Computed values

Task: estimate the DFT-HSE06 result for SrGe₂O₅ (Cmce, orthorhombic).
Answer: cell volume per atom 11.5 Å³ per atom

Task: estimate the DFT-r2SCAN result for NiGeO₃ (R-3, rhombohedral).
Answer: cell volume per atom 9.6 Å³ per atom

Q: What does DFT-PBE give for Na₂ZnH₄ (Fddd, orthorhombic)?
A: The cell volume per atom is 13.1 Å³ per atom.

Task: estimate the DFT-r2SCAN result for SrTa₂O₆ (P4/mmm, tetragonal).
Answer: cell volume per atom 13.7 Å³ per atom
Experiment gives SrTa2O6 (Pnma) a volume of 13.12 Å³/atom (diffraction).

Q: What does DFT-HSE06 give for Cs₂Cd₃Se₄ (Ibam, orthorhombic)?
A: The cell volume per atom is 33.6 Å³ per atom.

Task: estimate the DFT-r2SCAN result for KPbVO₄ (Pnma, orthorhombic).
Answer: cell volume per atom 16.1 Å³ per atom

Q: What does r2SCAN+rVV10 give for Cs2AgAuS2 (Pmma)?
A: The cell volume per atom is 32.1 Å³ per atom.

Task: estimate the DFT-PBE result for GdMnBr (P-3m1, trigonal).
Answer: cell volume per atom 26.6 Å³ per atom

Q: What does DFT-r2SCAN give for Ca₃B₂N₄ (C2/m, monoclinic)?
A: The cell volume per atom is 14.6 Å³ per atom.

Task: estimate the DFT-PBE result for CrN (P6₃/mmc, hexagonal) (spin-paired calculation).
Answer: cell volume per atom 8.1 Å³ per atom
Experimentally, CrN (Fm-3m) has a volume of 8.92 Å³/atom (diffraction).

Q: What does DFT-r2SCAN give for ordered HfSb₀.₅As₀.₅ (P-4m2, tetragonal)?
A: The cell volume per atom is 29.9 Å³ per atom.

Q: What does DFT-r2SCAN give for KAgPtF₆ (P3m1, trigonal)?
A: The cell volume per atom is 13.7 Å³ per atom.

Task: estimate the r2SCAN+U result for AgNiF₃ (Cmmm, orthorhombic).
Answer: cell volume per atom 12.1 Å³ per atom

Task: estimate the DFT-r2SCAN result for LaPd₂Al₃ (P6/mmm, hexagonal).
Answer: cell volume per atom 18.6 Å³ per atom
As measured, LaPd2Al3 (P6/mmm) has a volume of 18.51 Å³/atom (diffraction).

Task: estimate the r2SCAN+D4 result for CNI (R3m, rhombohedral).
Answer: cell volume per atom 25.9 Å³ per atom

Task: estimate the DFT-PBE result for Na₂TlBi (Fm-3m, cubic).
Answer: cell volume per atom 28.9 Å³ per atom

Task: estimate the DFT-PBE result for TiMnPd2Sb2 (I-42d).
Answer: cell volume per atom 20.2 Å³ per atom

Task: estimate the HSEsol result for TmAgTe₂ (R-3m, rhombohedral).
Answer: cell volume per atom 27.5 Å³ per atom

Task: estimate the r2SCAN+D4 result for SiClF3 (Cmc21).
Answer: cell volume per atom 17.7 Å³ per atom

Task: estimate the r2SCAN+rVV10 result for CeHg₂F₈ (I-42m, tetragonal).
Answer: cell volume per atom 15.2 Å³ per atom

Q: What does r2SCAN+rVV10 give for rock-salt CsH (Fm-3m) (no spin)?
A: The cell volume per atom is 31.1 Å³ per atom.
In the lab, CsH (Fm-3m) shows a volume of 32.40 Å³/atom (diffraction).

Q: What does HSEsol give for Cs₂NaLaBr₆ (I4/m, tetragonal)?
A: The cell volume per atom is 37.5 Å³ per atom.

Q: What does DFT-r2SCAN give for MnNiGa (P4/nmm)?
A: The cell volume per atom is 13.9 Å³ per atom.

Q: What does r2SCAN+U give for Sr₂FeTaO₆ (P2₁/c, monoclinic)?
A: The cell volume per atom is 12.5 Å³ per atom.
When it is measured, the volume is 12.57 Å³/atom (diffraction).